At the DFT-PBE level, SiZr2NbO8 in P-4m2, tetragonal shows an E_form of -2.65 eV/atom. At the PBE+D3(BJ) level, CuYCl4 in P2/m, monoclinic shows a lowest zone-center optical phonon frequency (negative if imaginary) of -52.51 1/cm. At the DFT-PBEsol level, VWN2 in Amm2, orthorhombic (uniaxial strain ∥ [001]: +3%) shows a density of states within about 0.2 eV of the Fermi energy of 0.506 states/eV per atom, a strain energy of 15.29 meV per atom and a σ (uniaxial, tension positive) of 17.43 GPa. According to DFT-PBE, MgInGaSnN4 in Pm, monoclinic has a calculated minimum vertical band gap of 0.598 eV. At the DFT (r2SCAN) level, Hf2ZrTiN4 in Cmmm, orthorhombic shows a density of states within about 0.2 eV of the Fermi energy of 0.338 states/eV per atom. According to PET-OMAD-S (machine-learned potential), Sc3GaC in Pm-3m, cubic has a longitudinal sound velocity vl (polycrystalline) of 7.034 km/s, a polycrystalline transverse sound velocity of 4.408 km/s and a Debye characteristic temperature from elastic data of 557.6 K. At the DFT (r2SCAN) level, hcp yttrium shows an average volume per atom of 33.4 A^3/atom. In experiments on it, the volume is 33.18 Å³/atom (diffraction). At the revPBE level, tetragonal titanium dihydride (under biaxial strain of -1% in the (110) plane) (remark: without LO-TO splitting) shows a highest optical phonon frequency at Γ of 1323 1/cm.